compound & symmetry & case & lab value & theory & result \\
\hline
ScZn2In & Ama2 & - & - & r2SCAN & Drude plasma energy ħΩ_p 4.66 eV; Fermi velocity v$_{F}$ (rms) 6.55 ×10⁵ m/s; ρλ 15.6 ×10⁻¹⁶ Ω m²; plasma frequency along the direction where it is lowest 3.87 eV; highest plasma frequency ω$_{p}$ in any direction 5.45 eV; resistivity–mean free path product along the best axis 12.5 ×10⁻¹⁶ Ω m² \\
Y$_{3}$MgIn$_{2}$ & P4/mmm, #123 & - & - & r2SCAN & ε″ (interband, 3 eV) 11; ε″ (interband, 5 eV) 5.4 \\
BaZnH4 & I41/amd & - & - & r2SCAN & occupation n_5p per Ba atom 6.0; DOS-weighted average of E − E$_{VBM}$ over occupied Ba 5p states -12.26 eV; occupation n_3d per Zn atom 10; DOS-weighted average of E − E$_{VBM}$ over occupied Zn 3d states -5.73 eV; occupation n_1s per H atom 1.6; DOS-weighted average of E − E$_{VBM}$ over occupied H 1s states -2.36 eV \\
ordered MnFe$_{2}$Ge$_{0.5}$Si$_{0.5}$ & P$\bar{4}$m2, #115 & - & - & r2SCAN & formation energy from the elements -0.1 eV/atom \\
Sr$_{2}$Pd$_{6}$SiB & R$\bar{3}$m, #166 & - & - & r2SCAN & formation energy from the elements -0.7 eV/atom \\
Pd2Ag & C2/m & - & - & r2SCAN & average Pd Bader charge -0.07 e; average Ag Bader charge 0.14 e \\
alpha2-Ti$_{3}$Ga & - & - & volume 16.54 Å³/atom (diffraction) & r2SCAN & average volume per atom 16 Å³ per atom \\
AgTiF6 & P-1 & - & - & r2SCAN & elastic stiffness C44 24.5 GPa; elastic stiffness C55 27.9 GPa; elastic stiffness C66 16.5 GPa; elastic stiffness C14 13.0 GPa; elastic stiffness C15 6.8 GPa; elastic stiffness C16 -3.4 GPa \\
BaCuScTe$_{3}$ & P2$_{1}$/m, #11 & - & - & r2SCAN+rVV10 & calculated electronic band gap 0.3 eV \\
Ge(SO$_{4}$)$_{2}$ & C2/c, #15 & - & - & r2SCAN+rVV10 & occupation n_4s per Ge atom 0.7; DOS-weighted average of E − E$_{VBM}$ over occupied Ge 4s states -9.16 eV; occupation n_4p per Ge atom 1.0; DOS-weighted average of E − E$_{VBM}$ over occupied Ge 4p states -6.22 eV; occupation n_3p per S atom 1.3; DOS-weighted average of E − E$_{VBM}$ over occupied S 3p states -5.93 eV \\
NaLuCu$_{2}$P$_{2}$ & P$\bar{3}$m1, #164 & - & - & r2SCAN & mean Na Bader volume 9.2 Å³; mean Lu Bader volume 13.7 Å³; mean Cu Bader volume 16.0 Å³; mean P Bader volume 25.0 Å³ \\
Zr$_{2}$MnIr & P4/mmm, #123 & 193Ir Mössbauer parameters & - & r2SCAN & isomer shift at Ir nuclei with respect to a metallic Ir absorber 1.82 mm/s \\
SrPd$_{2}$Ge & Pmmn, #59 & - & - & r2SCAN & formation energy from the elements -0.7 eV/atom \\
CuInPoSe & I212121 & - & - & r2SCAN+rVV10 & EFG tensor eigenvalue V$_{zz}$ for Cu -2.26 ×10²¹ V/m²; η$_{Q}$(Cu) 0.73; magnitude of e²qQ/h at the Cu site 12.0 MHz; highest Cu NQR frequency 6.51 MHz; EFG tensor eigenvalue V$_{zz}$ for In -3.94 ×10²¹ V/m²; η$_{Q}$(In) 0.39 \\
LaCuS2 & P21/c & - & - & r2SCAN + spin-orbit coupling & spin splitting of the valence band 0.00 meV; linear-in-k valence-band spin-splitting parameter 0.00 eV Å; SOC-induced conduction-band spin splitting 0.00 meV; conduction-band spin-splitting constant α 0.00 eV Å \\
LaMnInSe$_{3}$ & Cmcm, #63 & - & - & r2SCAN+rVV10 & EFG tensor eigenvalue V$_{zz}$ for La 7.30 ×10²¹ V/m²; η$_{Q}$(La) 0.18; magnitude of e²qQ/h at the La site 36.4 MHz; highest La NQR frequency 7.77 MHz; EFG tensor eigenvalue V$_{zz}$ for Mn -3.20 ×10²¹ V/m²; η$_{Q}$(Mn) 0.46 \\
Ca$_{3}$Ni$_{2}$Sn$_{4}$ & C2/m, #12 & 119Sn Mössbauer parameters & - & r2SCAN & mean isomer shift δ with respect to CaSnO$_{3}$ or SnO$_{2}$ 1.97 mm/s \\
La$_{2}$Pd$_{6}$Sb & C2/m, #12 & - & - & r2SCAN & elastic stiffness C44 20.3 GPa; elastic stiffness C55 33.5 GPa; elastic stiffness C66 35.8 GPa; elastic stiffness C15 1.8 GPa; elastic stiffness C25 -11.4 GPa; elastic stiffness C35 3.1 GPa \\
Cs$_{4}$PaO$_{5}$ & I4, #79 & - & - & r2SCAN+rVV10 & occupation n_5p per Cs atom 5.9; band center ε_5p − E$_{F}$ of occupied Cs states -7.77 eV; occupation n_6d per Pa atom 1.8; band center ε_6d − E$_{F}$ of occupied Pa states -2.49 eV; occupation n_5f per Pa atom 1.6; band center ε_5f − E$_{F}$ of occupied Pa states -1.56 eV \\
SrMgIn$_{2}$ & P4/mmm, #123 & - & - & r2SCAN & average volume per atom 27 Å³ per atom \\
Y3MgCuAu2In2 & Amm2 & - & - & r2SCAN & bulk resistivity times mean free path along the axis where the product is largest 42.4 ×10⁻¹⁶ Ω m² \\
Ta3Be2B4 & C2/m & - & - & r2SCAN & reflectance at 450 nm 50 %; reflectance at 550 nm 53 %; reflectance at 633 nm 52 %; reflectance at 650 nm 52 % \\
C6H8BrN & Pnma & - & - & r2SCAN+rVV10 & calculated electronic band gap 3.0 eV \\
Mg$_{16}$Al$_{13}$ & I$\bar{4}$3m, #217 & - & - & r2SCAN & bulk modulus K 54 GPa \\